DFT results

Calculations on titanium (Ti) (space group P6/mmm) with PBEsol yield an incompressibility of 120 GPa. Measurements on Ti (P6/mmm) find a bulk modulus of 107 GPa (equation of state from high pressure-temperature diffraction).